Computed values

When Hf3ZrN4 in Cmmm (-0.75% biaxial strain in the (001) plane) is calculated with MACE-MPA-0 (machine-learned potential), the volume per atom is 11.7 Å³ per atom.

When SrSnO2 in P4mm, No. 99 (on the lattice of BaSnO2) is calculated with PBEsol, the calculated VBM–CBM gap is 1.04 eV.

When ordered Si0.5Sn0.5 in P6_3mc, No. 186 is calculated with r2SCAN, the ΔE relative to Cm is 30.36 meV/atom.

When Ca2Cu6P5 in I4/mmm, No. 139 (-2% biaxial strain in the (001) plane) is calculated with PET-OMat-S (machine-learned potential), the E(ε) − E(0) is 5.381 meV/atom and the mean in-plane stress (negative in compression) is -2.940 GPa.

We ran PBEsol on Ga2Al2GeO8 in C2/m (-0.5% uniaxial strain along [010]) and found that its longest center-to-vertex distance in the Ge coordination polyhedron is 1.940 Å and its average strain perpendicular to the loading direction is 0.147 %.

We ran r²SCAN+rVV10 on Nb2RuC in P6_3/mmc, No. 194 (remark: doubtful: it includes the strain energy of another functional's geometry) and found that its E_f is -0.42 eV per atom.

When AlIn2P2As in I-4m2, No. 119 is calculated with PBEsol, the compression modulus is 69 GPa.

We ran MACE-MPA-0 (machine-learned potential) on HfZr2SnO8 in P-4m2, No. 115 (remark: without LO-TO splitting) and found that its highest phonon wavenumber at q = 0 (without LO–TO splitting) is 640 cm⁻¹.

We ran rVV10 on ordered WSe1.5Te0.5 in Cm, No. 8 (remark: doubtful) and found that its directional harmonic mean hole mass ⟨1/mh*⟩⁻¹ is 1.003 m_e.

When BaSr2Ti3O9 in P4/mmm is calculated with r2SCAN, the electron effective mass m* is 0.62 m_e.

When PbSrIr2O6 in P-6m2 is calculated with LAK, the E_f is -1.38 eV per atom.

We ran r2SCAN on In3AlPAs3 in P3m1 and found that its volume per atom is 26.3 Å³ per atom.

We ran PBE on Ta2Mo3Co3 in Amm2, No. 38 (at 5 GPa) and found that its calculated VBM–CBM gap is 0.00 eV.

When HfZrNi2Si4 in Pm is calculated with PET-OMat-S (machine-learned potential), the lowest zone-centre optic mode frequency (negative when imaginary) is 91.08 cm⁻¹.

We ran rev-vdW-DF2 on AsSbSeTe2 in Cm, No. 8 and found that its E_f is -0.10 eV per atom.

When ε-Hf3N2 (+1% biaxial strain in the (0001) plane) is calculated with rev-vdW-DF2, the calculated VBM–CBM gap is 0.00 eV.

We ran PBEsol on SnSiO4 in Pc and found that its lowest zone-centre optic mode frequency (negative when imaginary) is 57.75 cm⁻¹.

When a sheet of SnGeS2TeSe (+1% uniaxial strain in its plane, at right angles to a shortest lattice vector) is calculated with PBE, the transverse in-plane strain ε_trans is -0.284 %.

We ran PBEsol on AuBiTe4 in P2/m, No. 10 and found that its DOS near EF (about ±0.2 eV) is 0.394 states/eV per atom.

We ran r2SCAN on TiTaNb2Co8 in R3m, No. 160 (-3% biaxial strain in the (0001) plane) and found that its unit cell dimension a is 4.558 Å, its unit-cell edge length c is 23.56 Å, its crystallographic density Dx is 10.41 g/cm^3, its mean nearest-neighbor separation is 2.413 Å, its minimum first-shell coordination distance d_min of Nb is 2.664 Å and its longest center-to-vertex distance in the Nb coordination polyhedron is 2.928 Å.

When Ba2ZrTiO6 in Fm-3m, No. 225 is calculated with LDA, the calculated Eg^dir is 2.314 eV.

When ordered In0.5Ga0.5P in R3m, No. 160 (on the lattice of InGaAs2) is calculated with PBE+D3(BJ), the calculated VBM–CBM gap is 0.17 eV. In the lab, unstrained In0.5Ga0.5P (CuPt-ordered, R3m) shows a band gap of 1.8 eV (298 K, approximate, spontaneously ordered sample).

When B1 ZnO is calculated with HSE06@PBE, the calculated Eg^dir is 3.615 eV. As measured, ZnO (P63mc) has a band gap of 3.37 eV (300 K).

We ran PBE on NiCu2Al in Cmmm (+3% biaxial strain in the (010) plane) and found that its DOS near EF (about ±0.2 eV) is 0.541 states/eV per atom, its average Fermi velocity is 4.686 10⁵ m/s, its E(ε) − E(0) is 2.917 meV/atom and its mean in-plane stress (negative in compression) is 0.545 GPa.

When GeSc2Se2Te2 in Imm2, No. 44 is calculated with PET-MAD-S 1.6 (machine-learned potential), the volume per atom is 26.6 Å³ per atom.

When AsI3 in R-3, No. 148 (at 2 GPa) is calculated with rev-vdW-DF2 (remark: without LO-TO splitting), the highest phonon wavenumber at q = 0 (without LO–TO splitting) is 201 cm⁻¹. In experiments on AsI3 (R-3) at ambient pressure, the highest zone-centre phonon is 216 cm⁻¹ (solid-state vibrational spectra).

We ran HSE06 on PbSbAsO6 in P312, No. 149 (-2.4% biaxial strain in the (0001) plane) and found that its calculated Eg^dir is 4.048 eV.

When BaHgO2 in R-3m (+2.4% uniaxial strain along [1-100]) is calculated with PBE (remark: doubtful), the directional harmonic mean hole mass ⟨1/mh*⟩⁻¹ is 1.354 m_e.

When ZrMo2ReS8 in P3m1, No. 156 (+1.2% biaxial strain in the (0001) plane) is calculated with GFN1-xTB (tight binding) (remark: doubtful: it relaxed to a cell whose proportions differ from the given one's by over 8%), the calculated VBM–CBM gap is 0.00 eV.

When Ba2SnTiO6 in P4/mmm, No. 123 (+3% biaxial strain in the (001) plane) is calculated with rigid-ion Morse (force field) (remark: without LO-TO splitting), the highest phonon wavenumber at q = 0 (without LO–TO splitting) is 741 cm⁻¹.

We ran r2SCAN on C54 TiSi2 in Fddd, No. 70 (at 9 GPa) and found that its volume per atom is 13.2 Å³ per atom. Measurements on TiSi2 (Fddd) at ambient pressure find a volume of 14.14 Å³/atom (diffraction).

We ran PBE on 2H-YCuO2 and found that its volume per atom is 15.6 Å³ per atom.